Calculated properties

Task: estimate the rev-vdW-DF2 result for Cs3AuBr2 (space group I4/mmm).
Answer: Debye temperature from elastic wave velocities 103.2 K

Task: estimate the r²SCAN result for La2Zn2PSbO2 (space group P4mm) (ε = +3% along [100], all other strain components zero).
Answer: ⟨d_NN⟩ 2.471 Å, shortest center-to-vertex distance in the La coordination polyhedron 2.376 Å and longest La–X distance (X = first-shell neighbor) 2.430 Å

When unstrained Cu (Fm-3m) is measured, the volume is 11.58 Å³/atom (diffraction).
Task: estimate the PET-OMat-S (machine-learned potential) result for Cu (+1% [110] uniaxial strain).
Answer: volume 11.8 Å³ per atom

Q: What does PBEsol give for In3AlAs4 (space group P3m1) (+1.5% biaxial strain in the (0001) plane)?
A: The elastic strain energy is 4.570 meV per atom and the mean in-plane stress σ_∥ (positive = tensile) is 1.770 GPa.

Q: What does HSE06 give for Li2InAlSeS3 (space group P1) ((001)-plane biaxial strain: -1.6%)?
A: The lowest optical phonon frequency at Γ (imaginary shown as negative) is 89.53 cm-1.

Q: What does HSE06 give for ScRuGa5 (space group P4/mmm) (remark: without LO-TO splitting)?
A: The highest-frequency Γ mode without LO–TO splitting is 276 cm-1.

Task: estimate the HSE06 result for MoIrSi (space group Imma).
Answer: volume 13.9 Å³ per atom

Task: estimate the rev-vdW-DF2 result for NiSn4 (space group Fmmm).
Answer: near-Fermi-level density of states (DOS, window half-width ≈ 0.4 eV) 0.486 states/eV per atom